With HSE06+D3(BJ), we obtain for Ti3SeS5 (space group R3) (on the lattice of Zr3SeS5) a calculated minimum direct band gap of 0.899 eV. With HSE06+D3(BJ), we obtain for PtSn$_{2}$S$_{3}$Se$_{3}$ (space group P3m1) a calculated minimum direct band gap of 1.924 eV. With PBEsol+D3(BJ), we obtain for Ga$_{3}$InP$_{2}$As$_{2}$ (space group R3m) (remark: doubtful: the gap is so narrow that the bands may be crossed or inverted) a calculated minimum direct band gap of 0.137 eV. With PBEsol+D3, we obtain for Al$_{2}$InP$_{2}$Sb (space group I-4m2) a calculated minimum direct band gap of 0.836 eV. Measurements on unstrained Si3N4 (cubic spinel, Fd-3m) find a band gap of 4.8 eV (powder, soft X-ray absorption and emission spectroscopy). Calculations on beta-Si3N4 (space group P63/m) (-1.5% uniaxial strain along [11-20]) with r²SCANh yield a calculated minimum direct band gap of 5.962 eV. Experiment gives GeSe (Pnma) a smallest direct gap of 1.15 eV (single crystal, room-temperature absorption). With HSEsol+SOC, we obtain for GeSe (space group R-3m) a calculated minimum direct band gap of 0.343 eV. Experimentally, unstrained ZnSiP2 (chalcopyrite, I-42d) has a smallest direct gap of 2.96 eV (298 K, at Gamma). Calculations on chalcopyrite-type ZnSiP$_{2}$ (uniaxial strain ε = +1.6% along [100]) with LDA yield a calculated minimum direct band gap of 1.129 eV. Calculations on Cs$_{2}$SeF$_{2}$Cl$_{4}$ (space group I4/mmm) (uniaxial strain ε = +2.25% along [110]) with r²SCAN+SOC yield a calculated minimum direct band gap of 3.040 eV. With DD-RSH-CAM, we obtain for the yttrium rubidium oxide YRbO$_{2}$ (space group R-3m) a calculated minimum direct band gap of 3.632 eV and a median optical transition energy of 11.89 eV. Calculations on the thallium magnesium yttrium chloride TlMgYCl$_{6}$ (space group P312) with GGA-PBEsol yield a calculated minimum direct band gap of 4.348 eV. Calculations on Sn$_{2}$PbZnP$_{3}$Sb (space group P1) ((100) biaxial strain, ε = +0.5%) with HSE yield a calculated minimum direct band gap of 1.127 eV. With HSE, we obtain for Zn$_{2}$Pb$_{3}$S$_{3}$Te$_{2}$ (space group R3m) (constrained to the Pb$_{3}$Cd$_{2}$S$_{3}$Te$_{2}$ lattice) (remark: doubtful: the cells may differ in a second way, such as a distortion that only some of them made, so their differences needn't come from the stated change) a calculated minimum direct band gap of 0.674 eV.